Computed values

Calculations on AlLiMg2Te4 (space group I-42m, no. 121) with SevenNet-0 (machine-learned potential) yield a volume of 32.6 Å³ per atom. With r²SCAN, we obtain for ordered SnS0.4Se0.4Te0.2 (space group R3m, no. 160) (-0.8% (10-10) biaxial strain) (remark: doubtful: the cells may differ in a second way, such as a distortion that only some of them made, so their differences needn't come from the stated change) a volume of 28.1 Å³ per atom. Calculations on AlPt2Cr (space group P4/mmm, no. 123) with HSE06 yield a volume of 14.7 Å³ per atom. Calculations on TlLiO (space group P63mc, no. 186) with MACE-MPA-0+D3(BJ) (machine-learned potential) yield a volume of 16.2 Å³ per atom. Calculations on Bi2Ge2O7 (space group Fd-3m, no. 227) (+2.4% uniaxial deformation along [001]) with HSE06 yield a volume of 12.0 Å³ per atom. With PET-MAD-S 1.6 (machine-learned potential), we obtain for In8Sb2AsP3 (space group Pm) a volume of 24.4 Å³ per atom. Calculations on In6BAs7 (space group R3m, no. 160) with PET-MAD-S 1.6 (machine-learned potential) yield a volume of 26.4 Å³ per atom. With GFN1-xTB (tight binding), we obtain for ordered Sn0.2Si0.8 (space group I-4m2, no. 119) (+1% (001) biaxial strain) a volume of 23.9 Å³ per atom. Calculations on GeSb4Se7 (space group P-3m1) with r2SCAN+rVV10 yield a volume of 26.3 Å³ per atom. Calculations on CrAl3 (space group I4/mmm) with r2SCAN+rVV10 yield a volume of 14.6 Å³ per atom. Calculations on ordered Ti4Sn0.5Ge0.5N2O (space group Imm2, no. 44) (-3.6% (001) biaxial strain) with PET-MAD-S 1.6 (machine-learned potential) yield a volume of 11.1 Å³ per atom. Calculations on Sc2Pb2O5 (space group P4/mmm, no. 123) with SevenNet-0 (machine-learned potential) yield a volume of 15.2 Å³ per atom. Calculations on NiRu2Ti (space group P4/mmm, no. 123) with MACE-MPA-0 (machine-learned potential) yield a volume of 13.4 Å³ per atom. Experimentally, unstrained LaSF (P4/nmm) has a volume of 18.96 Å³/atom (diffraction). With LDA, we obtain for lanthanum fluorosulfide (LaSF) (space group P4/nmm, no. 129) (-0.5% (001) biaxial strain) a volume of 18.1 Å³ per atom. Calculations on NbSi (space group Cmmm, no. 65) with r²SCAN yield a volume of 15.7 Å³ per atom. With PBEsol, we obtain for Hf3Sc2YN6 (space group C2/m, no. 12) (+3% (010) biaxial strain) a volume of 12.2 Å³ per atom. With MACE-MPA-0 (machine-learned potential), we obtain for ThNa2Sb2 (space group P-3m1, no. 164) a volume of 31.9 Å³ per atom. In the lab, InAs (F-43m) shows a volume of 27.79 Å³/atom (diffraction). With MACE-MPA-0 (machine-learned potential), we obtain for indium arsenide (InAs) (space group P63/mmc, no. 194) a volume of 24.1 Å³ per atom. With PET-OMAD-S (machine-learned potential), we obtain for Pb2Fe2Ca2C (space group C2/m, no. 12) (-1.5% (001) biaxial strain) a volume of 19.4 Å³ per atom. With PET-OMat-S+D3(BJ) (machine-learned potential), we obtain for ZnHg2Cd3Te6 (space group P3m1, no. 156) (+1.6% (0001) biaxial strain) a volume of 34.4 Å³ per atom. With PBEsol, we obtain for ZnNaCsS2 (space group C2/c, no. 15) (+1.5% uniaxial deformation along [100]) a volume of 25.8 Å³ per atom. Calculations on Al2SSe2 (space group Cc) (-0.5% uniaxial strain along [001]) with MACE-MPA-0 (machine-learned potential) yield a volume of 24.7 Å³ per atom. Calculations on Cd2Sn2AsSb3 (space group C2) (-1.5% biaxial strain in the (100) plane) with SG4 yield a volume of 32.1 Å³ per atom. When unstrained Bi (R-3m) is measured, the volume is 34.99 Å³/atom (4 K, diffraction). With PBEsol, we obtain for bismuth-IV (-0.75% (010) biaxial strain) a volume of 30.6 Å³ per atom. Calculations on Nb2Hf2B3 (space group C2/m, no. 12) (+2% (001) biaxial strain) with PET-OMAD-S (machine-learned potential) yield a volume of 15.0 Å³ per atom. In the lab, Tl2O (R-3m) shows a volume of 22.51 Å³/atom (diffraction). Calculations on Tl2O (space group R-3m) with rev-vdW-DF2 yield a volume of 23.3 Å³ per atom. With GFN1-xTB (tight binding), we obtain for In7P3As3Sb (space group Imm2, no. 44) a volume of 28.2 Å³ per atom. With SevenNet-l3i5 (machine-learned potential), we obtain for Mn2MoMgB4 (space group Pmmm, no. 47) a volume of 9.7 Å³ per atom. With PBEsol, we obtain for Cu5AuAg2 (space group Amm2, no. 38) (at a pressure of 10 GPa) a volume of 12.7 Å³ per atom. Experiment gives In2Te3 (F-43m) a volume of 35.18 Å³/atom (diffraction). With rVV10, we obtain for indium(III) telluride (In2Te3) (space group Imm2, no. 44) a volume of 37.2 Å³ per atom. Calculations on Al2Pt2CoCrTi2 (space group Pmmm, no. 47) (+1.5% uniaxial deformation along [100]) with PBEsol yield a volume of 13.6 Å³ per atom. With r²SCAN, we obtain for In3BAs4 (space group Amm2) a volume of 24.5 Å³ per atom.